DFT results

1. SrY<sub>2</sub>F<sub>8</sub> in C2/m: r2SCAN meta-GGA volume per atom 13.2 Å³ per atom
2. SnInAsSe in P3m1: r²SCAN+rVV10 volume per atom 29.2 Å³ per atom
3. MgAu2F8 in C2/m, -3% biaxial strain in the (001) plane: HSE06+D3(BJ) volume per atom 13.3 Å³ per atom; vs measured: unstrained MgAu2F8 (P21/c): volume = 14.02 Å³/atom (diffraction)
4. HfMoGe in Pnma, +1.5% uniaxial strain along [010]: HSE06 hybrid DFT volume per atom 17.1 Å³ per atom
5. ordered Mg<sub>0.2</sub>Cd<sub>0.6</sub>Zn<sub>0.2</sub>Te in R3m: DFT-LDA volume per atom 32.0 Å³ per atom
6. ordered CdSe<sub>0.5</sub>Te<sub>0.5</sub> in P3m1: DFT (PBEsol) volume per atom 31.1 Å³ per atom
7. LaPdGa in C2/m: r²SCAN+rVV10 volume per atom 21.7 Å³ per atom
8. YHOSe in P2<sub>1</sub>/m: DFT (PBEsol) volume per atom 16.2 Å³ per atom
9. germanium(IV) selenide in I-42d, biaxially strained by -1.5% in the (110) plane: PET-MAD-S 1.6 (machine-learned potential) volume per atom 27.6 Å³ per atom
10. Zr<sub>2</sub>AgAuZn<sub>2</sub> in P-6m2, at 2.5 gigapascals: HISS volume per atom 17.5 Å³ per atom
11. ScHfIr<sub>2</sub> in C2/m: HISS volume per atom 16.8 Å³ per atom
12. MgLiCuSnS<sub>4</sub> in I-4, biaxially strained by +1% in the (001) plane: HSE06 hybrid DFT volume per atom 21.6 Å³ per atom
13. SrGaP in P4/nmm: r2SCAN meta-GGA volume per atom 27.2 Å³ per atom
14. CaNi3Al2 in P6/mmm: r2SCAN meta-GGA volume per atom 14.9 Å³ per atom
15. C6N4 in P21/c, at 1.5 GPa: HSE06+D3(BJ) volume per atom 13.8 Å³ per atom
16. CrAg<sub>8</sub> in I4/mmm: HSEsol volume per atom 16.9 Å³ per atom
17. Sr<sub>2</sub>Sc in I4/mmm: OFR2 volume per atom 40.9 Å³ per atom
18. AgYPd<sub>2</sub> in P4/mmm: HSEsol volume per atom 17.9 Å³ per atom
19. Ag<sub>3</sub>SF<sub>2</sub> in C2/m: r²SCAN-L volume per atom 16.1 Å³ per atom
20. Sr2MnO2Cl2 in I4/mmm, -1.6% uniaxial strain along [001]: r²SCAN+rVV10 volume per atom 18.1 Å³ per atom
21. ordered CoPSe<sub>0.75</sub>S<sub>0.25</sub> in R3: r2SCAN meta-GGA volume per atom 14.2 Å³ per atom
22. V4I5Br3 in Cm: rVV10 (remark: not the ground state) volume per atom 30.1 Å³ per atom
23. InGa<sub>3</sub>As<sub>3</sub>N in Pm: PET-MAD-S 1.6 (machine-learned potential) volume per atom 20.7 Å³ per atom
24. Ti3Cu4 in I4/mmm: MACE-MPA-0 (machine-learned potential) volume per atom 14.0 Å³ per atom; vs measured: volume = 13.86 Å³/atom (diffraction)